Computed values

## Hf3MoW2C3N3 [P31m, no. 157]
GGA-PBEsol results
volume: 11.0 Å³/atom

## Sc4AlGaN6 [Cmmm]
GGA-PBEsol results
volume: 10.5 Å³/atom

## cupric oxide [P42/mmc, no. 131]
GGA-PBEsol results
volume: 10.7 Å³/atom
experiment: CuO (C2/c): volume = 10.13 Å³/atom (diffraction)

## NaO3Cl [P21/m, no. 11]
vdW-DF-C09 results
volume: 13.4 Å³/atom
experiment: NaO3Cl (P21/c): volume = 14.67 Å³/atom (diffraction)

## TiW4 [R-3m, no. 166]
PET-OMat-S (machine-learned potential) results
volume: 16.1 Å³/atom

## Ba2ZrTiO6 [Fm-3m, no. 225]
rigid-ion Morse (force field) results
volume: 13.7 Å³/atom

## Cs2CdF4 [I4/mmm, no. 139]
SevenNet-l3i5 (machine-learned potential) results
volume: 22.3 Å³/atom

## 2H-SnS2 [P-3m1]
PET-MAD-S 1.6+D3(BJ) (machine-learned potential) results
volume: 22.9 Å³/atom

## AlInSb2 [P-4m2, no. 115]
r²SCAN results
volume: 32.2 Å³/atom

## Ruddlesden–Popper LiLaTiO4
GGA-PBE results
volume: 12.5 Å³/atom
experiment: volume = 12.28 Å³/atom (diffraction)

## CsCl-type LiAg [Pm-3m]
GGA-PBEsol results
volume: 15.0 Å³/atom
experiment: volume = 15.90 Å³/atom (diffraction)

## Hf3VSe8 [C2/m, no. 12]
r2SCAN+rVV10 results
remark: doubtful
volume: 23.9 Å³/atom

## lithium orthosilicate [Cmcm, no. 63]
rigid-ion Morse (force field) results
volume: 9.2 Å³/atom

## CdSnSeTe [R3m]
GGA-PBEsol results
volume: 26.4 Å³/atom

## zirconium nitride [P63/mmc, no. 194]
GGA-PBEsol results
volume: 11.8 Å³/atom
experiment: ZrN (Fm-3m): volume = 11.99 Å³/atom (diffraction)

## BiSbTe3 [C2/m]
PET-OMAD-S+D3(BJ) (machine-learned potential) results
volume: 30.6 Å³/atom